First-principles data

Ga-substituted wurtzite Al0.67Sc0.33N (25% cation-site substitution) (unstressed, disorder represented by a single Al20Sc16Ga12N48 quasirandom cell) was studied in HSE06 (remark: not checked against measurements), where its unit-cell parameter a equals 3.275 Å and its c equals 5.084 Å.

Within LDA, (Mg, Si) co-doped layered hexagonal GaN with 25% Mg and 25% Si on the cation sites, layers held flat (unstressed, disorder represented by a single Ga24Mg12Si12N48 quasirandom cell) (remark: not checked against measurements) is found to have a unit-cell parameter a of 3.298 Å and a c of 4.387 Å.

Within PBEsol, the RP-type layered perovskite Ba3Zr2O7 (stress-free, space group Cmcm, the ideal Ruddlesden-Popper cell's axes a ≤ b) (remark: functionals give different space groups) is found to have a cell parameter a of 4.182 Å, a cell length b of 4.182 Å, a lattice constant c of 21.642 Å and a volume per f.u. of 189.22 Å³.

Within LDA, Pca2₁ ZrO2 with Sc on 9.38% and V on 9.38% of the cation sites (unstressed, disorder represented by a single Zr26Sc3V3O64 quasirandom cell) (remark: not checked against measurements) is found to have a unit-cell parameter a of 5.218 Å, a b-axis length of 4.976 Å and a c of 5.014 Å.

Within LDA, zinc blende Ga0.75Sc0.25N with substitutional O on 6.25% of anions, charge-compensated by cation vacancies on 2.08% of the cation sublattice (unstressed, disorder represented by a single Ga35Sc12N45O3 quasirandom cell) (remark: not checked against measurements) is found to have a unit-cell parameter a of 4.543 Å.

Within LDA, Cd-substituted wurtzite ZnO (25% cation-site substitution) ((0001)-oriented film at -1% biaxial strain, single Zn36Cd12O48 special quasirandom structure) (remark: not checked against measurements) is found to have a unit-cell parameter a of 3.245 Å and a c of 5.323 Å.

Within LDA, perovskite CdHfO3 (stress-free, space group R3c, pseudocubic axes a ≤ b ≤ c) (remark: this method missed its lab check) is found to have a cell parameter a of 3.955 Å, a cell length b of 3.955 Å, a lattice constant c of 3.956 Å and a volume per f.u. of 61.73 Å³.

NbS (P-6m2) was studied in PBEsol, where its a-axis lattice constant equals 3.2664 Å and its lattice constant c equals 3.2846 Å. In the lab, it shows a = 3.32, c = 3.23 Å (WC type, S-poor, in equilibrium with Nb, X-ray powder diffraction).

TiO2 rutile with mixed substitutional and interstitial Sc doping (3 Ti-site Sc and 1 Sc_i per 12 f.u.) (lowest-energy arrangement identified, zero stress, space group P1, ideal rutile cell setting with a ≤ b) was studied in PBEsol (remark: not checked against measurements; the rutile cell can't hold a distortion that may lower it), where its cell parameter a equals 4.716 Å, its cell length b equals 4.833 Å, its lattice constant c equals 2.990 Å, its volume per f.u. equals 34.06 Å³ and its maximum angular distortion of the unit cell from 90° equals 1.4 degrees.

Within r2SCAN+rVV10, anatase TiO2 with 1 Si for Ti in 8 formula units ((001) film at +2% biaxial strain, space group P-42m, the ideal anatase cell's axes a ≤ b) (remark: not checked against measurements) is found to have a cell parameter a of 3.806 Å, a cell length b of 3.806 Å, a lattice constant c of 9.219 Å and a volume per f.u. of 33.38 Å³.

cation-deficient wurtzite Zn0.67Mg0.33O with 2.08% of cation sites vacant to compensate Zr on 2.08% of cation sites (unstressed, disorder represented by a single Zn30Mg16ZrO48 quasirandom cell) was studied in r2SCAN (remark: not checked against measurements), where its unit-cell parameter a equals 3.272 Å and its c equals 5.110 Å.

ZrTi2O (Cmmm) (with b the longest axis and c the shortest) was studied in PBEsol, where its a-axis lattice constant equals 4.609 Å, its b-axis length equals 8.334 Å and its lattice constant c equals 3.002 Å.

LiCaSn (P-6m2) was studied in r2SCAN, where its a-axis lattice constant equals 4.903 Å and its lattice constant c equals 10.814 Å.

Al0.75Sc0.25N (wurtzite), Ca content 8.33% and Ti content 8.33% of cation sites (unstressed, disorder represented by a single Al28Sc12Ti4Ca4N48 quasirandom cell) was studied in PBEsol (remark: not checked against measurements), where its unit-cell parameter a equals 3.311 Å and its c equals 4.985 Å.

YB2C2 (P4/mbm) was studied in r2SCAN, where its a-axis lattice constant equals 5.335 Å and its lattice constant c equals 3.581 Å. Experimentally, YB2C2 (P4/mbm) has a = 5.351, c = 3.561 Å (powder X-ray diffraction).

perovskite SrTiO3 with 1 Sr replaced by La and 1 Ti by Al in a supercell of 4 formula units (lowest in energy of the configurations sampled, (001) film biaxially strained by +1%, P1 structure, pseudocubic setting a ≤ b) was studied in LDA (remark: not checked against measurements; for one orientation of the dopants), where its cell parameter a equals 3.864 Å, its cell length b equals 3.864 Å, its lattice constant c equals 3.808 Å, its volume per f.u. equals 56.85 Å³, its mean octahedron–anion–octahedron bond angle equals 168.9 degrees and its maximum angular distortion of the unit cell from 90° equals 0.2 degrees.